Formula  Space group  System  Theory  Remark  Total magnetic moment per atom [μB/atom]  measured
Ni3Co3Fe2  P-4m2  -3% biaxial strain in the (001) plane  DFT-PBE  -  1.5  -
GdCu6Al6  Immm  -  PBE+U  -  0.0  -
Ni4Mn3BaO12  Im-3  -  DFT-r2SCAN  -  0.8  -
NiFe2  P-3m1  -2.4% biaxial strain in the (0001) plane  DFT-PBE  -  1.9  -
L10 FePt  P4/mmm  -  DFT-PBEsol  -  1.6  net moment 1.7 μB/atom
Ni3Au3Fe2  P-4m2  -  SCAN  -  1.1  -
FeBi2ScO6  R3  -0.75% uniaxial strain along [0001]  DFT-PBE  not the ground state  0.5  -
Mn2AsBr  P3m1  on the lattice of Mn2PBr  DFT (LDA)  -  0.1  -
RuTaO4  P21/c  +3.6% uniaxial strain along [001]  DFT (LDA)  -  0.0  -
CrFeSi2  P21  +3% uniaxial strain along [100]  DFT-PBE  -  0.3  -
VNbSe4  Cmmm  +2% biaxial strain in the (001) plane  DFT-PBE  -  0.1  -
NiPd  Pm-3m  at 1.5 GPa  DFT-r2SCAN  -  0.6  -
face-centered cubic Ni  -  +1.6% uniaxial strain along [001], other dimensions held  DFT (LDA)  -  0.6  unstrained Ni (Fm-3m): saturation moment per atom 0.616 μB
TiNiAl2  Fm-3m  at 4.5 GPa  DFT-PBE  doubtful  0.0  -
PdCo  Pmmn  -  DFT-PBEsol  -  1.1  PdCo (Fm-3m): saturation moment per atom 1.16 μB (extrapolated to 0 K and infinite field, magnetic induction)
CuCo  Fd-3m  -  DFT-PBE  -  0.8  -
AuPd6Fe  P4/mmm  -  DFT-PBEsol  -  0.6  -
NiCu  Pm-3m  -  DFT-r2SCAN  -  0.1  -
MnCoPd3Ni3  P4mm  +1% uniaxial strain along [001]  DFT-PBE  -  1.0  -
Cr2PdC2  Immm  -  DFT-PBE  -  0.0  -
Ru3O4  Fd-3m  -  DFT-PBE  doubtful  0.0  -
rock-salt NiO  -  +0.75% biaxial strain in the (001) plane  TPSS  not the ground state  1.0  -
NiInHgO4  Imma  -  DFT-r2SCAN  -  0.1  -
NiCoHfSi2  I-4m2  -  DFT-PBE  -  0.2  -